First-principles data

## Hf2ZrTi3Nb3Ga3 (Cmm2)
DFT-PBEsol results
ΔHf: -0.28 eV/atom

## HfSeH2 (R3m), -2.25% biaxial strain in the (0001) plane
DFT-PBEsol results
elastic strain energy: 11.58 meV per atom
⟨σ∥⟩ (tension positive): -7.385 GPa

## Li2SiSe3 (Cc)
DFT (LDA) results
electron band mass: 0.36 mₑ

## Na2H4O2BrI (Pmm2)
DFT-PBEsol results
average high-frequency dielectric constant: 2.779
mean long-wavelength refractive index: 1.667

## PdAl2 (Fm-3m), +2.4% biaxial strain in the (001) plane
DFT-PBEsol results
average volume per atom: 17.4 Å³ per atom

## ordered W0.5Mo0.5Rh (Pmmm)
HISS results
average volume per atom: 14.2 Å³ per atom

## PtAu4 (I4/m)
DFT-PBEsol results
remark: without LO-TO splitting
highest-frequency Γ mode without LO–TO splitting: 145 cm⁻¹

## NaSnI3 (Cmc21)
hybrid DFT (HSE06) results
calculated Eg (direct): 2.799 eV

## CuScSn (P63mc)
MS2 results
density of electronic states g(E) within roughly 0.2 eV on either side of the Fermi level: 0.186 states/eV per atom

## Ag2InGaTe4 (I-4), under 4 GPa pressure
hybrid DFT (HSE06) results
calculated Eg (direct): 1.338 eV
experimental value: AgGa0.5In0.5Te2 (alloy, I-42d): band gap 1.16 eV (film, 295 K, optical absorption edge)

## CuAuIn4 (P4/mmm)
DFT (r2SCAN) results
ΔHf: -0.19 eV/atom

## MgCdSi2As4 (I-4), uniaxial strain ε = -1.2% along [110]
DFT-PBEsol results
calculated band gap: 1.16 eV

## PtPd2Cu (P4/mmm)
DFT-PBEsol results
density of electronic states g(E) within roughly 0.2 eV on either side of the Fermi level: 0.944 states/eV per atom
mean Fermi velocity ⟨vF⟩: 3.955 10⁵ m/s
modulus of rigidity (Hill average): 66.41 GPa
VRH-averaged elastic modulus E: 180.7 GPa
second-order elastic constant C11: 268.4 GPa
second-order elastic constant C12: 177.5 GPa

## Co2Zn2Ge (P-3m1)
AM05 results
remark: doubtful: it includes the strain energy of another functional's geometry
ΔHf: -0.08 eV/atom

## inverse perovskite Sc3InN
PET-OMAD-S (machine-learned potential) results
average volume per atom: 17.2 Å³ per atom
experimental value: volume 17.60 Å³/atom (diffraction)

## scandium(III) selenide (P21/m)
SCAN+rVV10 results
ΔHf: -1.90 eV/atom

## Ca4N2ClI (R-3m), -1.2% biaxial strain parallel to (11-20)
DFT-PBEsol results
remark: without LO-TO splitting
highest-frequency Γ mode without LO–TO splitting: 491 cm⁻¹

## RbScS2 (P63/mmc)
rev-vdW-DF2 results
lowest ω_opt(Γ) (< 0 if imaginary): 66.51 cm⁻¹

## Na2SrSbH (P4/mmm)
PET-MAD-S 1.6 (machine-learned potential) results
modulus of rigidity (Hill average): 26.68 GPa
VRH-averaged elastic modulus E: 61.69 GPa
second-order elastic constant C11: 75.81 GPa
second-order elastic constant C12: 12.64 GPa
second-order elastic constant C13: 10.39 GPa
second-order elastic constant C33: 54.32 GPa

## Ba4TeSeH4 (Cmmm)
SevenNet-0 (machine-learned potential) results
average volume per atom: 26.8 Å³ per atom

## VWRhAg (Pmmm)
HSE12 results
lowest ω_opt(Γ) (< 0 if imaginary): 80.24 cm⁻¹

## Zn3CdSTe3 (Cm)
Stillinger-Weber (force field) results
average volume per atom: 27.3 Å³ per atom

## InSbO2 (R-3m)
MACE-MPA-0 (machine-learned potential) results
average volume per atom: 16.5 Å³ per atom

## AlB4N5 (Imm2), +2% biaxial strain in the (001) plane
GFN1-xTB (tight binding) results
calculated band gap: 2.87 eV

## ZnGa2SiN4 (I-42m), keeping the ZnGa2GeN4 lattice
DFT (r2SCAN) results
low-frequency dielectric constant: 10.4

## Fr2BaSrF6 (Fm-3m), +2% biaxial strain in the (111) plane
DFT-PBEsol results
calculated Eg (direct): 5.427 eV

## Ta2WVC4 (Pmm2)
SevenNet-l3i5 (machine-learned potential) results
modulus of rigidity (Hill average): 154.3 GPa
VRH-averaged elastic modulus E: 383.3 GPa
Voigt-Reuss-Hill Poisson ratio ν_VRH: 0.242
isotropic aggregate VP: 6.027 km s⁻¹
polycrystalline transverse sound velocity: 3.518 km s⁻¹
Debye characteristic temperature from elastic data: 526.7 K

## Na2HgBr2Cl2 (Cmmm)
BEEF-vdW results
remark: doubtful
directional harmonic mean hole mass ⟨1/mh*⟩⁻¹: 1.192 mₑ

## Cd5S4Te (I-4m2)
hybrid DFT (HSE06) results
calculated Eg (direct): 1.384 eV
experimental value: CdS0.8Te0.2 (alloy, wurtzite, P63mc): optical gap 2.0 eV (film, direct allowed transition, optical transmission)

## Nb3TiC4 (Cmmm)
DFT-PBEsol results
average volume per atom: 10.8 Å³ per atom

## copper disulfide (Pnnm)
r2SCAN+D3(BJ) results
density of electronic states g(E) within roughly 0.2 eV on either side of the Fermi level: 0.414 states/eV per atom

## Li3CrMo2O6 (C2/m)
vdW-DF-C09 results
remark: not the ground state; doubtful: it includes the strain energy of another functional's geometry
ΔHf: -2.21 eV/atom